First-principles data

At the rev-vdW-DF2 level, SnReS4 (P2/m, no. 10) (keeping the SnReSe4 lattice) shows an average nearest-neighbor distance ⟨dNN⟩ of 2.455 angstrom and an average of the 3 shortest interatomic distances from the S site of 2.580 angstrom. According to rSCAN, NbOCl3 (P42/mnm, no. 136) (at p = 3 GPa) has a mh* (harmonic average over directions) of 1.291 m0. According to PET-OMAD-S (machine-learned potential), Ta5WN3 (Cm, no. 8) has a V/N of 12.9 Å3/atom. At the DFT-PBEsol level, ordered In0.6Ga0.4P0.8As0.2 (R3m, no. 160) (at p = 8 GPa) shows a computed minimum direct energy gap of 0.832 eV. According to DFT-PBEsol, an ultrathin sheet of PtSe2 has a conduction band minimum below the vacuum level of 4.35 eV. According to GFN1-xTB (tight binding), alpha-Si3N4 (uniaxially strained by -0.5% along [11-20]) has a V/N of 11.4 Å3/atom. Experiment gives unstrained Si3N4 (P31c) a volume of 10.49 Å³/atom (diffraction). According to DFT-PBE, Pb2MgS2Se (P3m1, no. 156) has a V/N of 25.0 Å3/atom. At the GW (G0W0 from PBE) level, In2AlP2As (P3m1, no. 156) (at p = 1 GPa) shows a computed band gap of 1.48 eV. According to DFT-PBE, antifluorite Li2Te has a computed band gap of 2.49 eV. According to PET-OMat-S (machine-learned potential), TiPt2NiSi4 (Pm, no. 6) has a Hill-averaged shear modulus GH of 51.00 GPa and a Hill-averaged Young's modulus of 137.5 GPa. According to HSE06@PBE, an ultrathin sheet of NbOBrI (both in-plane lattice constants changed by +3%) has a conduction band minimum below the vacuum level of 3.55 eV. At the DFT-PBE level, a sheet of HfSeO (+1% biaxial strain in its plane) (remark: doubtful) shows a conduction band minimum below the vacuum level of 2.45 eV. At the DFT (LDA) level, ordered Sc0.8Ga0.2N (C2/m, no. 12) shows a computed band gap of 0.31 eV. At the DFT-PBEsol level, PbSn (Pmma, no. 51) (remark: without LO-TO splitting) shows a maximum zone-center phonon frequency (no LO-TO splitting) of 167 1/cm. At the DFT-PBE level, ordered K0.5Li0.5O4I (R-3m, no. 166) (at p = 7.5 GPa) shows a V/N of 14.1 Å3/atom. At the DFT-r2SCAN level, ordered W0.5Mo0.5Si2 (P4/mmm, no. 123) (uniaxially strained by +2% along [110]) shows an electronic density of states near the Fermi level (within about 0.2 eV) of 0.073 states/eV per atom. According to DFT-PBEsol, ordered Ge0.75Si0.25 (P63mc, no. 186) (shear strain of +4.5% between the [0001] and [1-100] directions) has a computed band gap of 0.00 eV. At the DFT-PBE level, BeSc2P2S (P-6m2, no. 187) shows a V/N of 21.3 Å3/atom. At the DFT-PBEsol level, KLiTa2O6 (R3) (+1% uniaxial strain along [0001]) shows a computed band gap of 2.81 eV. At the DFT-PBEsol level, ordered PbZr0.5Ti0.5O3 (Pmm2, no. 25) ((001) in-plane biaxial strain of -1.5%) shows an elastic strain energy of 3.115 meV/atom and an average in-plane stress (tensile positive) of -2.262 GPa. According to DFT (LDA), Hf2PtNiSi4 (Pm, no. 6) has a mass density of 9.788 g/cc, an average nearest-neighbor distance ⟨dNN⟩ of 2.408 angstrom, a lattice constant a of 5.434 angstrom, a b-axis length of 3.653 angstrom, a cell length c of 6.179 angstrom and an interaxial angle β in the conventional cell of 90.15 deg. According to HSE06@PBE, K2Te3 (Pnma, no. 62) has a computed band gap of 1.36 eV. At the r2SCAN+D3(BJ) level, AsCl3 (P212121, no. 19) (uniaxially strained by -2% along [001]) shows a d_max from Cl to its first coordination shell of 2.198 angstrom and an average transverse strain of 0.559 %. According to DFT-PBE, C15 NbCr2 (+2% biaxial (111) strain at constant perpendicular cell length) has an electronic density of states near the Fermi level (within about 0.2 eV) of 1.130 states/eV per atom, an elastic strain energy of 15.49 meV/atom and an average in-plane stress (tensile positive) of 9.234 GPa. At the rigid-ion Morse (force field) level, MgO (Fm-3m) shows an incompressibility of 169 GPa. Experiment gives it a bulk modulus of 160 GPa (NaCl-type cubic, powder, 300 K, synchrotron XRD in diamond-anvil cell). According to GW (G0W0 from PBE), GaScN2 (P3m1) (on the lattice of GaAlN2) has a computed minimum direct energy gap of 4.402 eV. According to MACE-MPA-0 (machine-learned potential), HfW2CN2 (P-3m1, no. 164) has a Hill-averaged shear modulus GH of 83.52 GPa, a Hill-averaged Young's modulus of 225.6 GPa, an elastic constant C11 of 401.6 GPa, an elastic constant C12 of 211.9 GPa, an elastic constant C13 of 182.1 GPa and an elastic constant C33 of 332.3 GPa. At the BLYP level, MnCrGa2 (Fm-3m, no. 225) shows an electronic density of states near the Fermi level (within about 0.2 eV) of 0.645 states/eV per atom, a Fermi-surface average of vF of 3.536 10⁵ m/s, a spin polarisation near the Fermi level of -51.70 % and a max. atomic spin moment ms of 2.203 μB. According to HSEsol, TlPbI3 (Cmcm) (+3% shear strain between [001] and [100]) has a computed minimum direct energy gap of 2.807 eV. When unstrained TlPbI3 (Cmcm) is measured, the band gap is 2.25 eV (single crystal). According to DFT-PBE, ordered Ta0.5Nb0.5C (P-6m2, no. 187) (+1.6% biaxial (0001) strain at constant perpendicular cell length) has a lowest zone-center optical phonon frequency (negative if imaginary) of 196.1 1/cm. At the DFT-PBEsol level, an ultrathin sheet of ordered GaTe0.5Se0.25S0.25 (uniaxial strain of +1% parallel to the shortest primitive vector) shows an in-plane lateral strain of -0.235 %. At the DFT-PBE level, IrCo3Si4 (R3, no. 146) ((0001) in-plane biaxial strain of -3%) shows a V/N of 11.2 Å3/atom.